Computed values

Crystal & Symmetry & Case & Functional & Remark & Result & measured \\
\hline
Gd2Cr3O12 & C2/c & - & r2SCAN meta-GGA & - & shear modulus 38 GPa; Young's modulus 98 GPa & - \\
BaCuInS$_3$ & Pmn2$_1$, #31 & - & r2SCAN+rVV10 & - & density 4.64 g/cm³; cohesive energy 4.20 eV/atom & - \\
AgInZrF$_8$(110) & C2/c, #15 & - & r2SCAN meta-GGA & - & surface energy 0.37 J/m2 & - \\
AgPS$_3$ & C2/m, #12 & - & an optimally tuned hybrid (PBE-based) & - & tuned share of exact exchange at short range 27.8 %; spread of the Wannier function that it's tuned on 2.21 Å² & - \\
Sc$_5$Hf$_3$Hg$_3$B$_{12}$Bi & P3m1, #156 & - & r2SCAN meta-GGA & - & formation energy -0.77 eV/atom & - \\
Ti$_2$VBC$_2$(010) & Cmcm, #63 & - & r2SCAN meta-GGA & - & work function 4.54 eV & - \\
La$_3$Ni$_4$(02-21) & R-3, #148 & NM calculation & r2SCAN meta-GGA & - & work function 2.43 eV & - \\
LiSbS$_2$ & C2/m, #12 & - & r2SCAN+D4 & - & bulk modulus 35 GPa & - \\
Ca3Sc7Pt9 & R3m & - & r2SCAN meta-GGA & - & shear modulus 39 GPa; Young's modulus 104 GPa & - \\
NdThGeTaO$_8$(001) & I-4, #82 & against: SiC & HSE06, as a correction to r2SCAN & 4f levels left out & ionisation energy by HSE06 8.10 eV; electron affinity by HSE06 2.20 eV & - \\
Ta$_{12}$Nb$_4$GeS$_3$ & P4mm, #99 & - & a learned potential, on a structure that the potential relaxed and DFT didn't & - & volume by a learned potential, on a structure that it relaxed and DFT didn't 17.36 Å³ per atom; formation energy by a learned potential, on a structure that it relaxed and DFT didn't -0.362 eV per atom; energy above rivals by a learned potential, on a structure that it relaxed and DFT didn't 74 meV per atom & - \\
Li$_4$BaCa$_2$Si$_2$N$_6$ & C2/m, #12 & - & r2SCAN meta-GGA & - & bulk modulus 99 GPa & - \\
ZnWN$_2$ & P6$_3$/mmc, #194 & - & r2SCAN meta-GGA & - & volume 9.9 Å³/atom & - \\
CaMg$_2$AsP & P3m1, #156 & - & HSE06 hybrid DFT & - & complexity factor of the holes in HSE06 1.1; hole mass in HSE06, in the lightest direction 0.32 mₑ; hole mass in HSE06, in the heaviest direction 0.87 mₑ; least vertical distance from the holes' band to the next, near its edge, in HSE06 0.01 eV; assured complexity factor of the holes in HSE06 1.1; assured density-of-states mass of the holes in HSE06 0.59 mₑ & - \\
Co$_2$B & P6$_2$22, #180 & - & r2SCAN meta-GGA & - & magnetic moment 0.90 μB/atom & Co2B (I4/mcm): saturation moment per atom = 0.5222 μB (single crystal, easy-axis spontaneous magnetization from Arrott-Belov plots) \\
Ca3Lu2O6 & P-3m1 & - & r2SCAN meta-GGA & - & formation energy -3.46 eV/atom & - \\
RbNbO$_3$ & P2/c, #13 & - & r2SCAN meta-GGA & - & bulk modulus 45 GPa & - \\
Pd$_4$Cd$_3$Al & P4/mmm, #123 & - & r2SCAN meta-GGA & - & density 10.06 g/cm³; energy above competing phases 49 meV/atom; cohesive energy 3.44 eV/atom; states at Fermi level 0.39 per eV per atom & - \\
YW$_2$MoO$_8$ & P2/c, #13 & - & r2SCAN+U & - & shear modulus 66 GPa; Young's modulus 175 GPa & - \\
Hf$_5$Ge$_3$B & P6$_3$/mcm, #193 & - & DFT (PBEsol) & - & density 12.26 g/cm³; states at Fermi level 0.58 per eV per atom & - \\
Sc$_5$HfN$_4$ & C2/m, #12 & - & r2SCAN meta-GGA & - & theoretical band gap 0.00 eV & - \\
NaBiS$_2$ & C2/c, #15 & - & r2SCANh & - & theoretical least direct gap 1.66 eV; density 5.07 g/cm³; energy above competing phases 13 meV/atom & NaBiS2 (alloy, Fm-3m): band gap = 1.4 eV (nanostructure, optical absorption) \\
BaSi & Cmcm & - & r2SCAN+rVV10 & - & formation energy -0.56 eV/atom & formation enthalpy = -100 kJ/mol, or -0.519 eV per atom (give or take 0.03, by Knudsen effusion) \\
Re2B3 & P63/mmc & - & DFT (PBEsol) & - & shear modulus 267 GPa; Young's modulus 642 GPa & - \\